compound & symmetry & case & experimental value & functional & result \\
\hline
WS2 & P63/mmc & sheet, 4 layers & WS2 (R3m): electron affinity 3.62 eV (film, 1 layer, inverse photoemission with UPS) & HSE06@PBE & electron affinity 3.74 eV \\
Ge2S3Se & R-3m, rhombohedral & - & - & PET-OMAD-S (machine-learned potential) & polycrystalline shear modulus in the Voigt-Reuss-Hill approximation 36.18 GPa; E_VRH 89.24 GPa; elastic constant C11 109.9 GPa; elastic constant C12 30.38 GPa; elastic constant C13 25.41 GPa; elastic constant C33 119.9 GPa \\